Simulation summary

DFT (r2SCAN) predicts that the (110) surface of Cu2TiAl [Fm-3m] has a work function of 4.6 eV.
r2SCAN+rVV10 predicts that Ag4F3 [P-3m1] has a volume of 14 Å³ per atom.
DFT-PBEsol predicts that CaMg3Pt2Ga2 [P3m1, no. 156] has an energy of formation of -0.6 eV per atom.
DFT (r2SCAN) gives Eu3Ag2 [R-3, no. 148] a volume of 31 Å³ per atom. In experiments on Eu3Ag2 (P4/mbm), the volume is 32.32 Å³/atom (diffraction).
hybrid DFT (HSE06) predicts that AgIn3As2Se2 [P-4m2] has a calculated least direct gap of 0.49 eV and a calculated band gap with spin-orbit coupling of 0.40 eV.
r2SCAN+rVV10 predicts that Ge9Se16F4 [I-4, no. 82] has a bulk modulus of 16 GPa.
DFT (r2SCAN) predicts that La4Gd12Al16O47 [Pm, no. 6] has a net moment of 0.0 μB per atom.
an optimally tuned hybrid with spin-orbit coupling predicts that orthorhombic GeSe has a calculated band gap of 0.9 eV. When GeSe (Pnma) is measured, the band gap is 1.0 eV (single crystal, optical absorption).
DFT (r2SCAN) predicts that MgAl2SiO6 [Cmcm] has a volume of 9 Å³ per atom.
DFT (r2SCAN) gives Ag2HgGeSe2S2 [Pc, no. 7] (no spin) an energy of formation of -0.3 eV per atom.
DFT (r2SCAN) predicts that La3InO6 [Ia-3] has a shear modulus of 37.9 GPa and a Young's modulus of 103 GPa.
DFT (r2SCAN) gives NaV4S8 [Cm] a volume of 21 Å³ per atom.
DFT (r2SCAN) gives the (010) surface of Sc2SiAs [Cmcm] a work function of 4.3 eV.
r2SCAN+rVV10 gives Cs5LiY6Se12 [P321, no. 150] a bulk modulus of 31 GPa.
DFT (r2SCAN) gives a (21-30) slab of MnAuS2 [P63/mmc, no. 194] a work function of 5.3 eV.
DFT (r2SCAN) predicts that GeO2 [Pbca, no. 61] has a density of 5.96 g/cm³ and a cohesive energy of 4.90 eV/atom. Experiment gives GeO2 (phase not stated) a density of 4.228 g/cm³ (given as specific gravity). Experiment gives GeO2 (rutile, P42/mnm) a cohesive energy of 340.9 kcal/mol, or 4.928 eV per atom.
learned potential, on a structure that it relaxed and DFT didn't gives a (001) slab of HfTaC2 [P4/nmm, no. 129] (slab: large) an adsorption energy of H by a learned potential, on a structure that it relaxed and DFT didn't of 0.21 eV.
hybrid DFT (HSE06) gives Ca2Si5N8 [P21, no. 4] a calculated band gap of 4.6 eV. Experiment gives Ca2Si5N8 (monoclinic, Cc) a band gap of 4.96 eV (powder, diffuse reflection spectroscopy).
hybrid DFT (HSE06) gives ScI2Cl [C2/m, no. 12] a calculated least direct gap of 3.07 eV and a calculated band gap with spin-orbit coupling of 2.92 eV.
r2SCAN+rVV10 gives ZnIn2S4 [I-4, no. 82] a density of 4.25 g/cm³, an energy above competing phases of 30 meV/atom and a cohesive energy of 3.56 eV/atom. Experimentally, ZnIn2S4 ((III)a layered polytype, R3m) has a density of 4.42 g/cm³.
DFT (r2SCAN) predicts that Ag3Po2 [Pmma, no. 51] has an energy of formation of 0.0 eV per atom.
DFT (r2SCAN) predicts that KNa13Ra7Ba14Hg7As14S14 [P3, no. 143] has an energy of formation of -1.4 eV per atom.
r2SCAN+rVV10 gives rock-salt GeS a volume of 19 Å³ per atom. As measured, GeS (Pnma) has a volume of 20.48 Å³/atom (diffraction).
r2SCAN+rVV10 gives Ga4Al2SbAs5 [P3m1, no. 156] a shear modulus of 43 GPa and a Young's modulus of 108 GPa.